Calculated properties

Calculations on CoIr2Pt3 (space group Cmmm) with r2SCAN yield a net magnetization of 0.43 Bohr magnetons per atom.

Calculations on Pu2SbP (space group P4/mmm) with PBEsol yield a net magnetization of 2.49 Bohr magnetons per atom.

Calculations on NiCo2 (space group I4/mmm) with PBEsol yield a net magnetization of 1.32 Bohr magnetons per atom.

With r2SCAN, we obtain for GaMn2Mo (space group Fm-3m) (remark: doubtful) a net magnetization of 1.37 Bohr magnetons per atom.

Calculations on a film with its surfaces parallel to the (001) planes of Al3Fe4 (approximately 10 Å thick, {100} in cubic notation) with AM05 yield a net magnetization of 1.11 Bohr magnetons per atom.

With HSE12s, we obtain for CrAg2O2(10-10) (space group P-3m1) (t_film = 7.6 Å) a net magnetization of 0.58 Bohr magnetons per atom.

With vdW-DF, we obtain for PdCo6(100) (space group I4/mmm) (t_film = 6.3 Å) a net magnetization of 1.54 Bohr magnetons per atom.

Calculations on the (0001) surface of Fe4CoAl2 (space group R-3m) (5.8 Å film) with LDA yield a net magnetization of 1.19 Bohr magnetons per atom.

Calculations on NiAgK2Br6 (space group R-3) with HSE06 yield a net magnetization of 0.10 Bohr magnetons per atom.

With HSE06, we obtain for Co2PdNi (space group P-6m2) a net magnetization of 1.24 Bohr magnetons per atom.

With PBEsol, we obtain for PdHo2BaO5(101) (space group P4/mbm) (t_film = 4.3 Å) a net magnetization of 0.89 Bohr magnetons per atom.

With r2SCAN, we obtain for Ni5Pt2Rh (space group I4/mmm) a net magnetization of 0.72 Bohr magnetons per atom.

With HISS, we obtain for UPS (space group P4/nmm) a net magnetization of 0.67 Bohr magnetons per atom. Measurements on it find a saturation moment per atom of 0.3433 μB (single crystal, 20 K, vibrating-sample magnetometry).

With HSE06, we obtain for NpCl3(0001) (space group P6_3/m) (t_film = 10.5 Å) a net magnetization of 1.00 Bohr magnetons per atom.

With LDA, we obtain for NiCo3Pt (space group Cm) a net magnetization of 1.17 Bohr magnetons per atom.

Calculations on CrMo2NbN2 (space group P4mm) with SCAN+rVV10 (remark: doubtful) yield a net magnetization of 0.29 Bohr magnetons per atom.

Calculations on FeLaO3(11-20) (space group R-3c) (t_film = 8.2 Å) with r2SCAN yield a net magnetization of 0.82 Bohr magnetons per atom.

Calculations on AlCoGe(100) (space group P4/nmm) (t_film = 5.8 Å) with r2SCAN yield a net magnetization of 0.11 Bohr magnetons per atom.

Calculations on InCr2Cl6 (space group P-31m) with LDA yield a net magnetization of 0.78 Bohr magnetons per atom.

Calculations on a film with its surfaces parallel to the (11-20) planes of WTaC2 (thickness of about 7 Å, with substitution of the outermost Ta by Ti) with HSE06 yield a net magnetization of 0.08 Bohr magnetons per atom.

With r2SCAN+rVV10, we obtain for a sheet of MnNi2S6 (space group C2/m) (1 layer) a net magnetization of 0.33 Bohr magnetons per atom.

With r2SCAN, we obtain for Ag3MnSe4(100) (space group I-42m) (t_film = 5.8 Å) a net magnetization of 0.25 Bohr magnetons per atom.

Calculations on InCo2Y(001) (space group Pmma) (t_film = 14.1 Å) with r2SCAN yield a net magnetization of 0.83 Bohr magnetons per atom.

With PBEsol, we obtain for Co4CrMn7Ge4 (space group P-43m) (remark: doubtful) a net magnetization of 0.69 Bohr magnetons per atom.

Calculations on OsYBa2O6(110) (space group Fm-3m) (t_film = 5.9 Å) with PBEsol (remark: not the ground state) yield a net magnetization of 0.25 Bohr magnetons per atom.

Calculations on CoRh2Ti (space group C2/m) with r2SCAN yield a net magnetization of 0.60 Bohr magnetons per atom.

With PBEsol, we obtain for a (100) film of TiPt5 (about 10 Å thick, with Co for the outermost Pt) (remark: doubtful) a net magnetization of 0.52 Bohr magnetons per atom.

Calculations on Al4CoRhRu2(11-20) (space group R3m) (t_film = 4.2 Å) with r2SCAN+SOC yield a net magnetization of 0.31 Bohr magnetons per atom.

With rVV10, we obtain for a sheet of VSn2PtS8 (space group Cm) (2 layers) a net magnetization of 0.08 Bohr magnetons per atom.

With r2SCAN, we obtain for Cu8Co(110) (space group I4/mmm) (t_film = 10.6 Å) a net magnetization of 0.20 Bohr magnetons per atom.

With HSE06, we obtain for WNiO4(010) (space group P2_1/c) (t_film = 9.3 Å) a net magnetization of 0.33 Bohr magnetons per atom.

With r2SCAN+rVV10, we obtain for the (11-20) surface of BaNi3 (space group R-3m) (4.1 Å film) a net magnetization of 0.48 Bohr magnetons per atom.